DFT results

When ScSbSe₃ (P2₁/m) is calculated with vdW-DF-cx, the electron effective mass m* is 0.73 m₀. When D019 MoCo₃ (P6₃/mmc) is calculated with DFT (PBEsol), the density of electronic states g(E) within roughly 0.4 eV on either side of the Fermi level is 0.910 states/eV per atom, the near-E_F spin polarization is -2.06 % and the maximum atom-resolved spin moment is 0.314 μ_B. We ran DFT (r2SCAN) on I substituting for S in Cs4SSe (R-3m) (1 in 4) (remark: doubtful: the moment doesn't fit the electron count, so bands are partly filled on this k-mesh) and found that its calculated widest band gap in the vicinity of the Fermi level is 1.811 eV and its calculated highest occupied to lowest unoccupied eigenvalue gap is 0.000 eV. When the Mg₂ScSn₃ (100) surface (Cmmm) (thickness t = 4.5 Å) is calculated with DFT (LDA), the workfunction is 3.99 eV. We ran DFT (PBEsol) on a neutral Baᵢ center in Ba₅Ge₂Bi (I4/mcm) (32-atom supercell) and found that its density of electronic states g(E) within roughly 0.4 eV on either side of the Fermi level is 0.720 states/eV per atom. When the MnGaSi (110) surface (I4/mmm) (thickness t = 8.3 Å) is calculated with DFT (r2SCAN) (remark: doubtful), the workfunction is 4.38 eV. When the SrTiN₂ (100) surface (P4/nmm) (thickness t = 17.3 Å) is calculated with hybrid DFT (HSE06), the calculated smallest direct gap is 2.297 eV. Experimentally, bulk SrTiN2 (P4/nmm) has a band gap of 1.63 eV (polycrystal, optical absorption edge). We ran DFT (PBEsol) on ZrMn₆AlSn₅ (P-6m2) and found that its unit cell dimension a is 5.266 angstrom and its cell length c is 8.731 angstrom. We ran DFT (LDA) on a Cd_Ga center (site 2 of 3) in InGa₅PAs₅ (P2) (1 out of 10) and found that its calculated highest occupied to lowest unoccupied eigenvalue gap is 0.000 eV. When a P_Se center (site 1 of 3) in TiSn₄S₇Se₃ (P3m1) (11.1% P doping) is calculated with rev-vdW-DF2, the calculated highest occupied to lowest unoccupied eigenvalue gap is 0.000 eV. We ran r2SCAN+D3(BJ) on TiSnTaS₆ (Cm) and found that its density of electronic states g(E) within roughly 0.4 eV on either side of the Fermi level is 0.324 states/eV per atom. We ran DFT (PBEsol) on MgCo2O3 (Immm) (remark: not the ground state; doubtful) and found that its near-E_F spin polarization is -75.40 %. When Ti₂TaP (Cmcm) is calculated with hybrid DFT (HSE06), the calculated band gap E_g is 0.00 eV. When CePd₂Al₃ (P6/mmm) is calculated with DFT (PBEsol), the near-E_F spin polarization is 24.49 % and the maximum atom-resolved spin moment is 0.296 μ_B. When it is measured, the ordered moment is 0.47 μB (for Ce, at a low temperature, by neutron diffraction, on an annealed polycrystal). We ran PBEsol+U on a neutral Cu interstitial in K2CoV2O7 (P-421m) (24-atom cell) and found that its cell spin magnetic moment is 7 μ_B and its maximum atom-resolved spin moment is 2.643 μ_B. When LiTl₂TiCl₆ (P-3m1) is calculated with DFT (PBEsol), the ΔE_f is -1.45 eV per atom. When Sc4TiIr5 (P4/mmm) is calculated with PET-OMAD-S (machine-learned potential), the Voigt–Reuss–Hill shear modulus is 63.43 GPa, the aggregate Young's modulus Y (VRH) is 169.5 GPa, the elastic stiffness coefficient c11 is 256.2 GPa, the elastic stiffness coefficient c12 is 108.4 GPa, the elastic stiffness coefficient c13 is 155.3 GPa and the elastic stiffness coefficient c33 is 199.9 GPa. When Cd substituting for Cu in Hf3Cu2Zn3 (P-62m) (1 in 6) is calculated with DFT (PBEsol), the substitutional energy is 1.01 eV. We ran DFT (LDA) on a Sn_C center (site 1 of 3) in Ge₇Si₄C₃ (Cm) (1 out of 9) and found that its density of electronic states g(E) within roughly 0.4 eV on either side of the Fermi level is 0.067 states/eV per atom. When a N_O center in ScGeO (P4/nmm) (1 out of 8) is calculated with OFR2 (remark: doubtful), the density of electronic states g(E) within roughly 0.4 eV on either side of the Fermi level is 0.194 states/eV per atom. When a neutral v_Ni center in CaNi₄Sb₂ (P4₂/mnm) (28-atom supercell) is calculated with BLYP, the density of electronic states g(E) within roughly 0.4 eV on either side of the Fermi level is 0.890 states/eV per atom. We ran vdW-DF-cx on the LaMnSbO₆ (11-20) surface (P312) (thickness t = 5.1 Å) (remark: doubtful: it includes the strain energy of another functional's geometry) and found that its specific surface energy is 1.29 J m-2. When a neutral v_O center (site 1 of 2) in NdH₂O₂Cl (P2₁/m) (24-atom supercell) is calculated with DFT (PBEsol), the avg. 1NN radial relaxation around the defect (+ outward, − inward) is -1.076 angstrom and the largest atomic shift in the host crystal is 1.076 angstrom. We ran DFT (r2SCAN) on the Ga₂Al₃Sb₅ (100) surface (I-4m2) (thickness t = 6.5 Å) and found that its electron affinity χ is 4.75 eV. When the Au₃CuIn (001) surface (Pmmn) (thickness t = 15.6 Å) is calculated with DFT (PBEsol), the workfunction is 4.15 eV. When the NaLiTe (010) surface (Pnma) (thickness t = 4.6 Å) is calculated with hybrid DFT (HSE06), the mean nearest-neighbor separation is 2.772 angstrom, the film thickness measured between the outermost atomic centers is 2.108 angstrom and the shortest interatomic contact is 2.715 angstrom. When a K_La center (next to 4 Ga and 8 Si) in La₂GaSi₃ (Fmmm) (25% K doping) is calculated with HISS+SOC, the density of electronic states g(E) within roughly 0.4 eV on either side of the Fermi level is 0.368 states/eV per atom. When a Ca_Nb center in Nb₂AlC MAX phase (P6₃/mmc) (6.25% Ca doping) is calculated with AM05, the density of electronic states g(E) within roughly 0.4 eV on either side of the Fermi level is 0.365 states/eV per atom. We ran WC on cubic BaFeO3 (Pm-3m) and found that its density of electronic states g(E) within roughly 0.4 eV on either side of the Fermi level is 0.238 states/eV per atom and its maximum atom-resolved spin moment is 3.084 μ_B. When Sc₃Ag₃TeSe₅ (P31m) is calculated with PET-MAD-S 1.6+D3(BJ) (machine-learned potential), the S-wave velocity of the polycrystalline material is 1.987 km s⁻¹ and the Debye temperature Θ_D from the average sound velocity is 236.5 K. When Ba₃SrCa₂O₆ (P-62m) is calculated with SevenNet-0 (machine-learned potential), the ΔE_f is -2.59 eV per atom. When a neutral Snᵢ center in tin carbide (SnC) (P3m1) (30-atom supercell) is calculated with DFT (r2SCAN), the largest atomic shift in the host crystal is 0.928 angstrom.